Simulation summary

At the HISS level, MoNi7 (P-6m2, no. 187) shows a single-crystal elastic constant C33 of 418.5 GPa, a single-crystal elastic constant C44 of 58.13 GPa, a Poisson's ratio (Hill) of 0.349, a longitudinal acoustic velocity (polycrystalline average) of 6.020 km/s, an isotropic aggregate V_S of 2.899 km/s and an elastic-constant Debye temperature T_D of 438.9 K. At the GFN1-xTB (tight binding) level, Bi3PTe6 (R3m, no. 160) shows an average volume per atom of 27.8 Å^3/atom. At the r2SCAN level, Rb2SrCdAs2 (P-4m2, no. 115) shows an average volume per atom of 33.7 Å^3/atom. In the lab, unstrained MoSe2 (2H, P63/mmc) shows a band gap of 1.08 eV (300 K, photocurrent spectroscopy). According to HSE06+D3(BJ), molybdenum diselenide (P21/m, no. 11) (-2.4% biaxial strain in the (001) plane) has a computed E_g of 0.00 eV. According to PBEsol, hafnium silicate (Cmmm, no. 65) (+1.2% biaxial strain in the (010) plane) has an electron band mass of 0.50 m₀. According to PBEsol, YCoIr4 (Cmmm, no. 65) has an average volume per atom of 16.1 Å^3/atom. Measurements on C16H6Cl2N4 (P21/c) at ambient pressure find a volume of 11.69 Å³/atom (296 K, diffraction). According to r²SCAN+D3(BJ), C16H6Cl2N4 (P21/c, no. 14) (at 2 GPa) has an average volume per atom of 10.0 Å^3/atom. According to MACE-MPA-0 (machine-learned potential), Ag3InSn2 (P6/mmm, no. 191) (remark: without LO-TO splitting) has a highest phonon wavenumber at q = 0 (without LO–TO splitting) of 153 cm^-1.